Calculations on GaInRh2Sc4 in R-3m with r2SCAN meta-GGA yield a formation energy of -0.75 eV/atom.

Calculations on RhVNb2 in Ama2 with r2SCAN meta-GGA yield a formation energy of -0.29 eV/atom.

With r2SCAN meta-GGA, we obtain for SnCoLu in Pnma a formation energy of -0.45 eV/atom.

With r2SCAN meta-GGA, we obtain for PdNiTi2 in Pm a formation energy of -0.42 eV/atom.

With r2SCAN meta-GGA, we obtain for CaCu5-type Pt5Nd a formation energy of -0.78 eV/atom. Measurements on it find a formation enthalpy of -0.57 eV/atom (powder, direct synthesis calorimetry).

Calculations on ZnRh2Mg3Y3 in P-62m with r2SCAN meta-GGA yield a formation energy of -0.52 eV/atom.

Calculations on Sr3PdCu in P21/m with r2SCAN meta-GGA yield a formation energy of -0.25 eV/atom.

Calculations on PtCa2Ge in Amm2 with r2SCAN meta-GGA yield a formation energy of -0.86 eV/atom.

Calculations on Tl2NpI2Br4 in C2/m with r2SCAN+U yield a formation energy of -1.25 eV/atom.

With r2SCAN+rVV10, we obtain for CaTlRbBr6 in P-31c a formation energy of -1.46 eV/atom.

Calculations on C8H16Cl3N4S2Sb in P-1 with r2SCAN+rVV10 yield a formation energy of -0.29 eV/atom.

Calculations on In3La in Pm-3m with r2SCAN meta-GGA yield a formation energy of -0.59 eV/atom. Measurements on it find a formation enthalpy of -49.94 kcal/mol (AuCu3 type, 298 K, DTA).

With r2SCAN meta-GGA, we obtain for GaYGe2 in P4/mmm a formation energy of -0.43 eV/atom.

Calculations on Au4LaGe in Cmcm with r2SCAN meta-GGA yield a formation energy of -0.46 eV/atom.

Calculations on In5AgSc6 in Cmmm with r2SCAN meta-GGA yield a formation energy of -0.50 eV/atom.

Calculations on V4Mo3Ir in P4/mmm with r2SCAN meta-GGA yield a formation energy of -0.32 eV/atom.

With r2SCAN meta-GGA, we obtain for Pd3PbNa4O8 in C2/m a formation energy of -1.14 eV/atom.

With r2SCAN meta-GGA, we obtain for AlLiSbS4 in Imma a formation energy of -0.88 eV/atom.

With r2SCAN meta-GGA, we obtain for GaPr2 in Pnma a formation energy of -0.46 eV/atom.

Calculations on AlMn5Nb2B2 in P4/mbm with r2SCAN meta-GGA yield a formation energy of -0.31 eV/atom.

With r2SCAN meta-GGA, we obtain for Ba2Au2In in Cmmm a formation energy of -0.73 eV/atom.

Calculations on CrAg2Au8 in P-1 with r2SCAN meta-GGA yield a formation energy of -0.06 eV/atom.

With r2SCAN+rVV10, we obtain for InKSb in C2/m a formation energy of -0.49 eV/atom.

Calculations on UPb3Tl2Se6 in C2/m with r2SCAN+rVV10 yield a formation energy of -0.83 eV/atom.